DFT results

| Compound | Space group | System | measured | Theory | Remark | Result |
|---|---|---|---|---|---|---|
| PdTe2 | No. 58 | in the NiTe2 lattice | - | DFT-PBEsol | - | density of states within about 0.2 eV of the Fermi energy 0.509 states/eV per atom |
| TlGeP | P3m1 | - | - | DFT-PBEsol | - | enthalpy of formation 0.15 eV atom⁻¹ |
| MgAl2O4 spinel | Fd-3m | -3% biaxial strain in the (110) plane, other dimensions held | unstrained MgAl2O4 (Fd-3m): refractive index 1.714 (at 589 nm) | HSE06+BSE | - | real part of the complex refractive index at 589 nm with excitonic effects 1.757 |
| wurtzite-derived Mg2PN3 | - | under biaxial strain of +2% in the (100) plane | Mg2PN3 (Cmc21): a = 9.705 Å (powder X-ray diffraction, on the paper's own axes) | DFT (r2SCAN) | - | a 9.603 Å; cell parameter along the b axis 5.766 Å; unit-cell edge length c 4.802 Å; density 3.038 g/cm^3; average nearest-neighbour interatomic distance 1.784 Å; shortest bond length from Mg to its first coordination sphere 2.069 Å |
| Heusler FeCo2Ge | - | - | - | r2SCAN+rVV10 | - | density of states within about 0.2 eV of the Fermi energy 0.153 states/eV per atom; mean magnitude of the group velocity on the Fermi surface 9.900 10⁵ m/s; spin polarization near the Fermi level 95.23 %; maximum local spin moment 3.138 μB |
| GaAl2PAs2 | P3m1 | +2.4% biaxial strain in the (0001) plane, other dimensions held | - | PET-OMat-S (machine-learned potential) | - | ΔE vs. the undeformed cell 13.24 meV/atom; direction-averaged in-plane stress σ_ip (positive for tension) 3.719 GPa |
| Sr2ScTaO6 | No. 123 | - | - | DFT-PBEsol | without LO-TO splitting | ω_max(Γ) 846 cm-1 |
| Li2TeIBr5 | No. 8 | - | - | r2SCAN+D3(BJ) | - | enthalpy of formation -1.16 eV atom⁻¹ |